With PBE, we obtain for Ba2SnTiO6 [Fm-3m, #225] an effective mass of electrons of 0.47 m_0. Calculations on B20 NiSi [P213, #198] with AM05 (remark: doubtful: it includes the strain energy of another functional's geometry) yield a formation energy of -0.55 eV atom⁻¹. As measured, NiSi (Pnma) has a formation enthalpy of -86.3 kJ/mol. Calculations on the (11-20) surface of MgCdTe2 [P3m1] (9.1 Å film) with PBEsol yield a VBM depth below vacuum of 5.67 eV. With revTPSS, we obtain for a neutral H interstitial in YCoGa5 [P4/mmm] (28-atom cell) an electronic density of states near the Fermi level (within about 0.4 eV) of 0.344 states/eV per atom.